Simulation summary

According to HSE06+D3(BJ), monoclinic Hf<sub>2</sub>PtS<sub>2</sub>Se<sub>4</sub> (Cm, No. 8) (+2% uniaxial strain parallel to [001]) has an average electron effective mass of 1.45 m_e.
At the r2SCAN level, tetragonal BaCdGa<sub>2</sub>Pt (I-4m2, No. 119) (-0.75% uniaxial strain parallel to [110]) shows an a-axis length of 4.590 angstrom, a unit-cell parameter c of 10.95 angstrom, a mass density of 8.416 g/cm^3, an average distance from each atom to its closest neighbor of 2.823 angstrom, a smallest first-neighbour distance of barium of 3.527 angstrom and a maximum distance from Ba to its first-shell neighbors of 3.571 angstrom.
At the WC level, Cu shows a density of states within about 0.2 eV of the Fermi energy of 0.285 states/eV per atom, an average Fermi velocity of 11.35 10⁵ m/s, a Voigt–Reuss–Hill shear modulus of 61.98 GPa, a modulus of elasticity (Hill average) of 165.8 GPa, an elastic modulus C<sub>11</sub> of 211.6 GPa and an elastic modulus C<sub>12</sub> of 148.9 GPa. Experiment gives it a shear modulus of 45 GPa (fcc), a Young's modulus of 117 GPa (bulk material), a C11 of 169 GPa (cubic, 298 K) and a C12 of 121.4 GPa (fcc).
According to PBEsol, monoclinic AsBiGa<sub>2</sub>Sn<sub>4</sub> (C2, No. 5) has a calculated electronic band gap of 0.00 eV.
At the LDA (VWN) level, Fe6AlGe (P-6m2) (spins alternating (0001) planes) shows a density of states within about 0.2 eV of the Fermi energy of 1.408 states/eV per atom and a largest local spin magnetic moment μ<sub>spin</sub> of 1.401 μ_B.
According to r2SCAN, layered CrLiO<sub>2</sub> (-1.6% uniaxial strain parallel to [0001]) (remark: not the ground state) has a V/N of 8.7 Å3/atom. Experimentally, unstrained CrLiO2 (R-3m) has a volume of 8.76 Å³/atom (diffraction).
According to r2SCAN, Cu3In2Bi (Amm2) has a calculated electronic band gap of 0.00 eV.
At the r2SCAN level, CrRu3 (Imm2) shows an a-axis length of 2.682 angstrom, a cell parameter along the b axis of 8.432 angstrom, a unit-cell parameter c of 4.623 angstrom, a mass density of 11.28 g/cm^3 and an average distance from each atom to its closest neighbor of 2.594 angstrom.
According to PBEsol+DMFT, monoclinic CoTa (P2<sub>1</sub>/m, No. 11) has a largest persistent d-electron local moment in the paramagnet of 0.087 μ_B, a largest instantaneous d-shell magnetic moment of 1.436 μ_B and a quasiparticle mass enhancement factor m*/m<sub>b</sub> of 1.179.
At the SevenNet-0 (machine-learned potential) level, monoclinic Co<sub>3</sub>Ge<sub>4</sub>Ir (C2/m, No. 12) shows a V/N of 14.0 Å3/atom.
According to PBEsol, tetragonal Ge<sub>2</sub>O<sub>7</sub>Pb<sub>2</sub>Zn (P-42<sub>1</sub>m, No. 113) (at p = 3 GPa) has a calculated electronic band gap of 2.06 eV.
According to v2-sregTM, Ba2Mg4Cu2ZnCd (P4mm) (remark: doubtful) has a density of states within about 0.4 eV of the Fermi energy of 0.618 states/eV per atom.
According to PBEsol, monoclinic Al<sub>3</sub>In<sub>2</sub>N<sub>7</sub>Sc<sub>2</sub> (Cm, No. 8) (-1.6% uniaxial strain parallel to [010]) has an average electron effective mass of 0.86 m_e.
At the vdW-DF-C09 level, tetragonal Al<sub>8</sub>Fe<sub>6</sub>IrPd (I4/mmm, No. 139) shows a calculated electronic band gap of 0.00 eV.
According to r2SCAN, orthorhombic AlCLa (Cmcm, No. 63) has an enthalpy of formation of -0.36 eV per atom.
According to MACE-MPA-0 (machine-learned potential), alpha-NbO<sub>2</sub> (I4<sub>1</sub>/a, No. 88) has a Voigt–Reuss–Hill shear modulus of 68.31 GPa, a modulus of elasticity (Hill average) of 184.9 GPa, an elastic modulus C<sub>11</sub> of 319.8 GPa, an elastic modulus C<sub>12</sub> of 131.3 GPa, an elastic modulus C<sub>13</sub> of 166.1 GPa and an elastic modulus C<sub>33</sub> of 327.2 GPa. As measured, NbO2 (I41/a) has a shear modulus of 97.7 GPa (tetragonal, 298 K, Hill average from single-crystal constants, ultrasonic pulse), a C11 of 433 GPa (single crystal, 293 K), a C12 of 93 GPa (single crystal, 293 K), a C13 of 171 GPa (single crystal, 293 K) and a C33 of 388 GPa (low-temperature phase (distorted rutile), at low temperature).
According to MACE-MPA-0 (machine-learned potential), hexagonal Ag<sub>3</sub>Al<sub>2</sub>Sr (P6/mmm, No. 191) (-3% uniaxial strain parallel to [0001]) has an elastic strain energy of 4.173 meV per atom and a uniaxial stress (tension positive) of -2.038 GPa.
According to Stillinger-Weber (force field), trigonal ordered Hg<sub>0.375</sub>Zn<sub>0.625</sub>S<sub>0.75</sub>Se<sub>0.25</sub> (P3m1, No. 156) has a lowest zone-centre optic mode frequency (negative when imaginary) of 24.43 cm^-1.
According to GFN1-xTB (tight binding), tetragonal ordered Ta<sub>0.125</sub>Nb<sub>0.875</sub> (I4/mmm, No. 139) (remark: without LO-TO splitting) has a maximum zone-center phonon frequency (no LO-TO splitting) of 167 cm^-1.
According to PET-OMat-S (machine-learned potential), rhombohedral Ag<sub>2</sub>AlMgSc<sub>4</sub> (R-3m, No. 166) has a V/N of 20.9 Å3/atom.
At the PBEsol+D3 level, monoclinic HgN<sub>6</sub> (P2<sub>1</sub>/c, No. 14) shows a calculated direct gap E<sub>g</sub>,dir of 2.407 eV.
At the HSE06 level, Cr2TaNbC4 (Cmmm) (remark: doubtful: it includes the strain energy of another functional's geometry) shows a configurational energy (P2/m ordering taken as zero) of 8.222 meV per atom.
At the r²SCAN50 level, InGa5P2Sb4 (P3m1) (+1.5% biaxial strain in the (0001) plane) (remark: doubtful) shows a calculated electronic band gap of 0.73 eV.
According to r2SCAN, trigonal NbO<sub>6</sub>Si<sub>2</sub> (P-31m, No. 162) (+0.75% uniaxial strain parallel to [0001]) has a density of states within about 0.2 eV of the Fermi energy of 0.646 states/eV per atom, an elastic strain energy of 0.517 meV per atom and a uniaxial stress (tension positive) of 2.478 GPa.